[HISS] SrZn5 in P6/mmm (remark: without LO-TO splitting): highest zone-center phonon frequency = 211 cm-1
[GGA-PBEsol] scheelite CaWO4, uniaxially strained by -3% along [001] (remark: without LO-TO splitting): highest zone-center phonon frequency = 907 cm-1; vs observed: unstrained CaWO4 (I41/a): highest zone-centre phonon 911 cm⁻¹ (room-temperature Raman scattering)